Calculations on InGaScAlO6 (Cm) with DFT (PBE) yield a volume per atom of 12.2 Å³ per atom. Calculations on Al$_6$P$_2$As$_3$Sb (Cm) with r²SCAN+D4 yield a volume per atom of 22.8 Å³ per atom. With SevenNet-l3i5 (machine-learned potential), we obtain for PbAu$_2$ (I4$_1$/amd) (remark: doubtful) a volume per atom of 22.4 Å³ per atom. As measured, PbAu2 (Fd-3m) has a volume of 20.75 Å³/atom (diffraction). Calculations on HgCdMg$_3$SSe$_4$ (Pm) with DFT (PBEsol) yield a volume per atom of 26.4 Å³ per atom. Calculations on Zn$_2$CaSb$_2$ (P$\bar{3}$m1) with PET-OMat-S (machine-learned potential) yield a volume per atom of 26.2 Å³ per atom. In the lab, it shows a volume of 25.50 Å³/atom (diffraction). Calculations on Ti2SiGe (Pmmm) with DFT (PBEsol) yield a volume per atom of 14.9 Å³ per atom. With r2SCAN meta-GGA, we obtain for EuCa (P$\bar{6}$m2) a volume per atom of 43.9 Å³ per atom. With PBE+D3(BJ), we obtain for Ga$_3$InSe$_4$ (P1) a volume per atom of 23.8 Å³ per atom. With PET-OMAD-S (machine-learned potential), we obtain for cubic rubidium hexaiodostannate(IV) a volume per atom of 41.7 Å³ per atom. Measurements on Rb2SnI6 (Fm-3m) find a volume of 43.36 Å³/atom (diffraction). With GFN1-xTB (tight binding), we obtain for Sn7Ge (P-43m) a volume per atom of 32.7 Å³ per atom. With MACE-MPA-0 (machine-learned potential), we obtain for SrMgInAg (I4/mmm) a volume per atom of 26.4 Å³ per atom. With rVV10, we obtain for Nb$_2$CN (P4/mmm) a volume per atom of 11.5 Å³ per atom.